crystal  symmetry  case  theory  remark  result  observed
germanium(II) selenide  -  nanosheet  PW91  -  electron affinity 3.46 eV  -
hcp Mg  P63/mmc  -2.4% biaxial strain in the (11-20) plane, other dimensions held  vdW-DF-cx  -  energy relative to the unstrained cell 8.697 meV/atom; mean in-plane stress, positive in tension -2.525 GPa  -
berlinite (aluminium orthophosphate)  -  -  GLLB-SC  -  mean electron mass 0.55 m_e  -
MoCo2  Fd-3m  under uniaxial strain of -0.75% in the [001] direction  DFT (LDA)  doubtful  volume 11.3 Å³/atom  -
Bi2Se  P-3m1  under uniaxial strain of +2.4% in the [11-20] direction  PBE+D3  -  uniaxial stress, positive in tension 0.763 GPa  -
PdPtTe2  P-3m1  at 1 GPa  SevenNet-0 (machine-learned potential)  -  volume 22.2 Å³/atom  -
WMo2S6  -  nanosheet  HSE06@PBE  -  calculated band gap 2.26 eV  -
NbW3S3Se5  Pm  +3.6% biaxial strain in the (001) plane, other dimensions held  r²SCAN+rVV10  -  density of states within about 0.4 eV of the Fermi level 0.220 states/eV per atom  -
GaAsSe2Te  -  sheet, on the lattice of ScAsSe2Te  DFT-HSE06  doubtful  electron affinity 5.17 eV  -
Pb2SSe  R-3m  +1.5% equibiaxial strain in (0001)  GW (G0W0@PBEsol)  -  calculated band gap 0.70 eV  unstrained PbS0.5Se0.5 (alloy, Fm-3m): band gap = 0.33 eV (300 K)
TaW2MoS8  Pmm2  under uniaxial strain of -1% in the [100] direction  r²SCAN+rVV10  -  lattice constant a 3.185 Å; lattice constant b 12.32 Å; lattice constant c 5.590 Å; density 6.822 g/cm³; mean distance to the nearest neighbour 2.413 Å; shortest distance from W to its first shell of neighbours 2.411 Å  -
GaBP2  P3m1  -  DFT-PBEsol  -  lattice constant a 3.489 Å; lattice constant c 11.82 Å; density 3.799 g/cm³; mean distance to the nearest neighbour 2.095 Å  -
hcp elemental ruthenium  P6_3/mmc  +1.5% equibiaxial strain in (10-10)  DFT-PBEsol  -  density of states within about 0.2 eV of the Fermi level 0.839 states/eV per atom; mean Fermi velocity 6.472 10⁵ m/s  -
In3AsSb2  Cm  Cm configuration  SevenNet-l3i5 (machine-learned potential)  -  volume 34.2 Å³/atom  -
TiCu  C2/m  -  SevenNet-0 (machine-learned potential)  -  energy of formation -0.08 eV/atom  TiCu (P4/nmm): formation enthalpy = -19.2 kJ/mol (powder, high-temperature calorimetry)
Ba2Nb2O7  Cmc21  -  SevenNet-l3i5 (machine-learned potential)  -  lowest optical phonon at the zone centre (negative if imaginary) 18.48 cm⁻¹  -